Computed values

## Mg3Hg4Cd8SnS16 in P-4m2
HSEsol results
magnetic moment: 0.0 μ_B/atom

## RbDyO2 in P63/mmc
HSE06 results
cell volume per atom: 17 A^3/atom
measured: RbDyO2 (R-3m): volume = 16.96 Å³/atom (diffraction)

## Ni15Hf5C in P63mc, No. 186, spin-unpolarized
r²SCAN results
cell volume per atom: 12 A^3/atom

## orthorhombic perovskite lanthanum indium oxide
HSEsol results
calculated minimum direct energy gap: 4.43 eV
bandgap calculated with spin–orbit coupling (SOC): 4.43 eV
ρ: 7.34 g/cm3
decomposition energy (negative if stable): -30 meV per atom

## SmRuGe in Pnma
r²SCAN results
ρ: 9.31 g/cm3
decomposition energy (negative if stable): 58 meV per atom
DOS(EF): 0.66 per eV per atom

## Si16BC14N in I-42m, No. 121
the study of doping limits (r2SCAN, against HSE06's band edges) results
p-type Fermi-level pinning energy above the valence-band maximum: 1.98 eV
n-type doping limit (E_CBM − EF): 0.30 eV
min(n-type doping limit below CBM, p-type doping limit above VBM): 0.30 eV

## AlScZn2O5 in P63/mmc, No. 194
TASK results
TASK-calculated energy separation between the lowest direct gap and the fundamental gap: 0.00 eV

## stannite-type CdCu2SiTe4
r²SCAN results
high-frequency dielectric constant ε∞ (r2SCAN): 10.76

## ScZnTlSe3 in R3m, No. 160, gap: HSE06, wavelength: 589, thickness: 500
r²SCAN results
calculated Kane parameter Ep for the transition across the lowest direct bandgap: 0.06 eV

## AgK15N16O16F32 in Cm, No. 8
r2SCANh results
calculated bandgap: 3.0 eV

## Ca2Mg9Rh4 in I4/mmm
r²SCAN results
ρ: 4.11 g/cm3
decomposition energy (negative if stable): 40 meV per atom
crystal binding energy relative to isolated atoms: 3.10 eV/atom
DOS(EF): 0.44 per eV per atom

## SnMgP2 in I-42d, No. 122
HSE06 results
calculated minimum direct energy gap: 2.10 eV
bandgap calculated with spin–orbit coupling (SOC): 2.09 eV

## TaSnBaNaO6 in F-43m, No. 216, (110)-oriented surface
r²SCAN results
ionisation energy: 5.9 eV

## MnEr2N3 in Immm, No. 71, neutral V_Mn
r²SCAN results
remark: 4f moments left out
net magnetic moment of the vacancy supercell relative to the pristine supercell: 6.21 μ_B

## MnNiMg2O4 in P4/mmm, No. 123
r2SCAN+U results
cell volume per atom: 10 A^3/atom

## AgCs2AsTe4 in Fddd, No. 70, (001)-oriented surface
r2SCAN+rVV10 results
ionisation energy: 4.2 eV

## Pt14CuGe in P2
r²SCAN results
ΔEf: -0.1 eV/atom

## Sn2AgNa3S6 in C2/m, No. 12
DD-RSH-CAM with spin-orbit coupling results
offset of the lowest direct gap above the band gap calculated with DD-RSH-CAM: 0.14 eV

## W28Mo3N48 in P31m
r²SCAN results
ΔEf: -0.5 eV/atom

## Sr3P2H4 in C2/m, No. 12
r2SCAN+rVV10 results
magnetic moment: 0.0 μ_B/atom

## HgBaKSeSF in Pmmn, No. 59, (103)-oriented surface
r2SCAN+rVV10 results
specific surface energy: 0.3 J/m^2

## Hf2Sc2Li2N5 in P-3m1, No. 164
r²SCAN results
ρ: 6.31 g/cm3
decomposition energy (negative if stable): 28 meV per atom
crystal binding energy relative to isolated atoms: 6.12 eV/atom
DOS(EF): 0.11 per eV per atom

## CdBeSe2 in Pna21
r²SCAN results
bulk elastic modulus: 64 GPa

## Ga3Ba7 in P63mc, No. 186, (10-11)-oriented surface
r2SCAN+rVV10 results
specific surface energy: 0.5 J/m^2